Measurements on unstrained AlSb (F-43m) find an electronic permittivity of 10.24. r²SCAN gives aluminum antimonide (-2.4% uniaxial deformation along [110]) a lowest optical phonon at the zone centre (negative if imaginary) of 315.0 cm⁻¹ and a mean electronic relative permittivity of 10.16.

MACE-MPA-0+D3(BJ) (machine-learned potential) predicts that magnesium metagermanate [R32] (in the MgSnO3 lattice) has a lowest optical phonon at the zone centre (negative if imaginary) of 141.3 cm⁻¹.

r²SCAN predicts that Ru1 Sn2 [P42/mnm] has a lowest optical phonon at the zone centre (negative if imaginary) of 47.28 cm⁻¹.

PET-OMat-S (machine-learned potential) gives Hf1 O4 V1 [P-4m2] a lowest optical phonon at the zone centre (negative if imaginary) of -71.73 cm⁻¹.

PBEsol predicts that kesterite Ag2ZnSiSe4 has a lowest optical phonon at the zone centre (negative if imaginary) of 20.68 cm⁻¹.

SevenNet-l3i5+D3(BJ) (machine-learned potential) predicts that Hf1 O6 Sr2 Ti1 [I4/m] has a lowest optical phonon at the zone centre (negative if imaginary) of -38.22 cm⁻¹.

SevenNet-0 (machine-learned potential) predicts that Al1 C2 Ge1 Zr4 [P-6m2] has a lowest optical phonon at the zone centre (negative if imaginary) of 52.17 cm⁻¹.

PET-OMat-S (machine-learned potential) gives Li1 Sc1 Ta1 [P63/mmc] a lowest optical phonon at the zone centre (negative if imaginary) of 85.28 cm⁻¹.

PBEsol predicts that Ag1 Cu1 O1 [Cmme] (+2% uniaxial deformation along [001]) has a lowest optical phonon at the zone centre (negative if imaginary) of 34.08 cm⁻¹.

PET-OMAD-S (machine-learned potential) gives a freestanding sheet of Cu1 O2 Sn1 a lowest optical phonon at the zone centre (negative if imaginary) of 154.7 cm⁻¹.

SevenNet-l3i5 (machine-learned potential) predicts that As1 Ba1 Li1 [P-6m2] has a lowest optical phonon at the zone centre (negative if imaginary) of 58.67 cm⁻¹.

PET-OMat-S (machine-learned potential) gives Hg1 Pb1 Se1 Te1 [Pmm2] a lowest optical phonon at the zone centre (negative if imaginary) of 20.64 cm⁻¹.

LDA gives CdHgTe2 [P3m1] (at 4 GPa) a lowest optical phonon at the zone centre (negative if imaginary) of 13.09 cm⁻¹.

PBEsol gives lithium hafnate [C2/c] a lowest optical phonon at the zone centre (negative if imaginary) of 95.91 cm⁻¹, a mean electronic relative permittivity of 3.994 and a long-wavelength refractive index (mean over directions) of 1.998.

PBE+SOC predicts that TaSi2 [I4/mmm] has a lowest optical phonon at the zone centre (negative if imaginary) of 260.6 cm⁻¹.

GFN1-xTB (tight binding) gives Ge1 Si1 [I-4m2] a lowest optical phonon at the zone centre (negative if imaginary) of 73.31 cm⁻¹.

PET-OMat-S (machine-learned potential) gives tantalum digermanide [I4/mmm] (+1% uniaxial deformation along [100]) a lowest optical phonon at the zone centre (negative if imaginary) of 144.6 cm⁻¹.

PBEsol predicts that O8 Si3 Zr1 [Fmm2] has a lowest optical phonon at the zone centre (negative if imaginary) of -63.48 cm⁻¹, a mean electronic relative permittivity of 2.177 and a long-wavelength refractive index (mean over directions) of 1.475.

MACE-MPA-0 (machine-learned potential) gives Br1 I1 Na2 O6 [Cm] a lowest optical phonon at the zone centre (negative if imaginary) of 21.70 cm⁻¹.

PBEsol predicts that Fe1 La1 Si1 [P4/nmm] (-1% uniaxial deformation along [110]) has a lowest optical phonon at the zone centre (negative if imaginary) of 96.95 cm⁻¹.

PET-OMat-S+D3(BJ) (machine-learned potential) gives N8 Si5 Ti1 [I-4] a lowest optical phonon at the zone centre (negative if imaginary) of 129.5 cm⁻¹.

LDA predicts that Bi1 Sb1 Se3 [R3m] has a lowest optical phonon at the zone centre (negative if imaginary) of 51.70 cm⁻¹.

PET-OMat-S (machine-learned potential) predicts that galena (PbS) [Fm-3m] (+1.5% uniaxial strain along [001]) has a lowest optical phonon at the zone centre (negative if imaginary) of -36.53 cm⁻¹.

PET-OMat-S (machine-learned potential) predicts that Mg1 O4 Zn3 [Pmm2] (biaxial ε∥ = -1%, (001) plane) has a lowest optical phonon at the zone centre (negative if imaginary) of 92.71 cm⁻¹.